Calculated properties

## (010) Ge2SeSnTe2 surface in Cm, 10.4 Å thick layer
PW91 results
electron affinity: 4.16 eV

## S2W, neutral Vac_W in a sheet, supercell of 36 atoms
HSE06@PBE results
electron affinity: 5.13 eV

## (010) Al2GaLi3O6 surface in C2/m, 12.8 Å thick layer
DFT (PBE) results
electron affinity: 2.51 eV

## (10-10) w-BN surface, 11.0 Å thick layer
DFT (PBEsol) results
electron affinity: 2.56 eV
measured: BN (cubic, F-43m): electron affinity -0.3 eV

## (001) B1 NSc surface, 6.8 Å thick layer
DFT (PBE) results
electron affinity: 3.32 eV

## (110) F2NaRb surface in P4/mmm, 10.6 Å thick layer
r2SCAN meta-GGA results
electron affinity: 0.49 eV

## GaInS2 in R3m, ultrathin sheet, N = 2 layers
PBE+D3(BJ) results
remark: doubtful
electron affinity: 4.28 eV

## (11-20) Al2NP surface in P3m1, 5.2 Å thick layer
DFT-LDA results
electron affinity: 4.17 eV

## PtSSe in P21/m, ultrathin sheet, N = 2 layers
DFT (PBE) results
electron affinity: 4.48 eV

## BaPbSn2F8, neutral F vacancy (site 4 of 4) in a sheet, 24-atom cell
HSE03 results
remark: doubtful
electron affinity: 2.01 eV

## (010) Si5Sn surface in Imm2, H-capped slab of thickness 11.9 Å
HSE06 hybrid DFT results
electron affinity: 3.41 eV

## Ga3P2As in Cm, (010) surface, 17.5 Å film
r2SCAN meta-GGA results
electron affinity: 4.14 eV

## (111) cuprite-type Ag2O surface, 5.4 Å thick layer
r2SCAN meta-GGA results
electron affinity: 4.56 eV

## (100) Cl5K2Na3 surface in I4/mmm, 8.4 Å thick layer
DFT (PBEsol) results
electron affinity: 1.69 eV

## stishovite (O2Si) in P42/mnm, (110) surface, 12.0 Å thick layer
RPBE results
electron affinity: 4.03 eV
measured: O2Si (phase not stated): electron affinity 0.9 eV

## (11-20) BeS3SeZn3 surface in P3m1, 9.4 Å thick layer
HSE03 results
electron affinity: 2.85 eV

## Sn4Se5S3 in Cm, sheet, 3 layers
r²SCAN+D3(BJ) results
remark: doubtful
electron affinity: 5.25 eV

## (110) fluorite-type BaCl2 surface, 10.3 Å thick layer
PBEsol+D3(BJ) results
electron affinity: 0.59 eV

## (101) β-As2BaZn2 surface, 11.7 Å thick layer
r²SCAN+D3(BJ) results
electron affinity: 3.96 eV

## zinc-blende SiGe in F-43m, (110) surface, 7.9 Å film, hydrogen-capped
DFT (PBE) results
electron affinity: 3.35 eV

## Si3H, sheet, with Cl for the outermost H
DFT (PBEsol) results
electron affinity: 4.85 eV

## (11-20) BrCl2ISr2 surface in R3m, 4.8 Å thick layer
DFT (PBE) results
electron affinity: 2.26 eV

## ScCl3 in R-3, sheet, 4 layers
DFT-LDA results
electron affinity: 4.56 eV

## (11-20) MgSe2Zn surface in P3m1, 4.1 Å thick layer
DFT-LDA results
electron affinity: 3.49 eV

## (010) O8PbSn3 surface in Cmmm, 6.8 Å thick layer
DFT (PBEsol) results
electron affinity: 6.99 eV

## (110) zinc-blende BP surface, 11.3 Å thick layer
DFT (PBEsol) results
electron affinity: 5.41 eV

## (11-20) wurtzite AlAs surface in P63mc, 10.0 Å thick layer
PBE+SOC results
electron affinity: 3.89 eV
measured: AlAs (F-43m): electron affinity 3.5 eV (300 K)

## (010) Ga3PSb2 surface in Imm2, 18.7 Å thick layer
r²SCAN+D3(BJ) results
electron affinity: 4.17 eV

## (100) GeSiSn surface in C2/m, H-capped slab of thickness 18.6 Å
DFT (PBEsol) results
electron affinity: 4.08 eV

## (010) Ge4Se3Sn2Te3 surface in Cm, 18.8 Å thick layer
DFT (PBE) results
electron affinity: 4.06 eV

## (110) B1 PbTe surface, 18.2 Å thick layer
DFT (PBEsol) results
electron affinity: 4.10 eV
measured: PbTe (Fm-3m): electron affinity 4.6 eV (photoemission)

## (110) N2ScY surface in P4/mmm, 4.7 Å thick layer
DFT (PBE) results
electron affinity: 2.40 eV